With PBEsol, we obtain for copper(II) oxide (P42/mnm) a V/N of 11.6 Å3/atom. Experiment gives CuO (C2/c) a volume of 10.13 Å³/atom (diffraction).
Calculations on AlB3N4 (Imm2) (3 GPa) with r2SCAN+D3(BJ) yield a V/N of 9.6 Å3/atom.
With PBE, we obtain for rock-salt sodium fluoride (Fm-3m) (biaxially strained by -2% in the (111) plane) a computed bandgap energy of 6.19 eV. As measured, unstrained NaF (Fm-3m) has a band gap of 11.5 eV (approximate).
With PBE, we obtain for AsFe3P2Rh3 (Pm) an enthalpy of formation of -0.42 eV atom⁻¹.